formula  space group  system  functional  remark  result  experiment
alpha-triniobium octabromide  -  -  r2SCAN+rVV10  without LO-TO splitting  maximum zone-center phonon frequency (no LO-TO splitting) 308 cm^-1  Nb3Br8 (R-3m): highest zone-centre phonon 310 cm⁻¹ (300 K, polarized Raman scattering)
trigonal magnesium aluminium hydride  P-3m1, trigonal  valence-band holes  HSE06+SOC  -  peak τ-scaled power factor σS²/τ at room temperature 31 ×10¹⁰ W/(m K² s); peak τ-scaled power factor σS²/τ at 600 K 72 ×10¹⁰ W/(m K² s); peak τ-scaled power factor σS²/τ at 900 K 90 ×10¹⁰ W/(m K² s)  -
triclinic NiCuF5  P-1, triclinic  -  r2SCAN+U  has imaginary modes  phonon ω_min (imaginary modes negative) -47 cm^-1  -
trigonal Sr3Ga3Ge2TaO14  P321, trigonal  600 K  r²SCAN  -  ω at 50% κph accumulation (100 nm grains) 59 cm^-1; ω at 90% κph accumulation (100 nm grains) 350 cm^-1  -
Gd4Al4O11  Pm  -  r2SCAN and PBEsol  -  optical dielectric constant 7.27; ionic permittivity 17.3; index of refraction 2.70; birefringence Δn 0.104; optical reflectivity at photon energies below Eg 0.211; high-frequency polarizability α∞ 33.3 Å³ per formula unit  -
tetragonal Sn2ZnMgAs4  I-4, tetragonal  -  HSE06+SOC  -  σ/τ at zero doping and T = 600 K 0.00038 ×10¹⁸ per Ω m s; σ/τ at zero doping and T = 900 K 0.014 ×10¹⁸ per Ω m s  -
trigonal RbGeIO6  P312, trigonal  300 K  r²SCAN  -  50% quantile of the κL-weighted phonon frequency distribution 89 cm^-1; 90% quantile of the κL-weighted phonon frequency distribution 277 cm^-1  -
tetragonal PtCs2H4  P4_2/mnm, tetragonal  valence-band holes  r2SCAN+SOC  The holes are so heavy that they may hop rather than move in bands, which the calculation assumes  thermopower S with 1e+18 carriers/cm³ at 600 K 812 uV/K; thermopower S with 1e+19 carriers/cm³ at 600 K 613 uV/K; thermopower S with 1e+20 carriers/cm³ at 600 K 414 uV/K; thermopower S with 1e+21 carriers/cm³ at 600 K 212 uV/K  -